Computed values

compound  space group  system  functional  remark  result  measured
BaSrF4  P4/mmm  -  PET-MAD-S 1.6 (machine-learned potential)  -  cell volume per atom 17.9 A^3/atom  -
Sb2Se2Te  -  sheet  HSE06@PBE  -  calculated band gap 1.26 eV  -
cubic KLiMoCl₆ (potassium lithium molybdenum chloride)  F4̄3m  -  WC  -  calculated band gap 0.00 eV  -
Cu2AlGaS4  I-4  -  PBE  -  minimum optical phonon frequency ω_min at the Γ point (imaginary modes negative) 79.17 cm⁻¹  -
WSnO4  Pnna  +1.2% biaxial strain in the (010) plane  PBEsol  -  elastic strain energy 1.631 meV atom⁻¹; average in-plane normal stress (+ tensile, − compressive) 1.882 GPa  -
tetragonal KCoO₂ (potassium cobalt oxide)  I4̄  biaxially strained by -1.5% in the (001) plane  PBE  -  cell volume per atom 15.1 A^3/atom  unstrained KCoO2 (P4/nmm): volume = 14.36 Å³/atom (diffraction)
ZrSeTe  R3m  -  r2SCAN  doubtful: it includes the strain energy of another functional's geometry  formation enthalpy -1.17 eV per atom  -
trigonal ordered TaW₁.₅Mo₀.₅N₃  P3m1  -  PET-OMat-S (machine-learned potential)  -  arithmetic mean of the Voigt and Reuss shear moduli 53.06 GPa; Hill-averaged Young's modulus 149.2 GPa; elastic stiffness c11 298.4 GPa; elastic stiffness c12 193.8 GPa; elastic stiffness c13 252.9 GPa; elastic stiffness c33 538.2 GPa  -